Within DFT-HSE06, scheelite-type LuVO4 (I41/a) (remark: without LO-TO splitting) is found to have a highest Γ-point phonon frequency of 874 cm-1. Experimentally, it has a highest zone-centre phonon of 830 cm⁻¹ (Raman).
Within PBEsol+DMFT, Sc2NbSiO7 (Cm) is found to have a max. long-lived d moment (PM state) of 0.760 μ_B and a largest equal-time local magnetic moment of any d shell of 1.487 μ_B.
Ti2NiAl3 (P3m1) was studied in DFT-HSE06, where its ΔEf equals -0.23 eV atom⁻¹.
Cd3Be2S4Se (R3m) was studied in mBJ, where its calculated direct band gap equals 1.941 eV.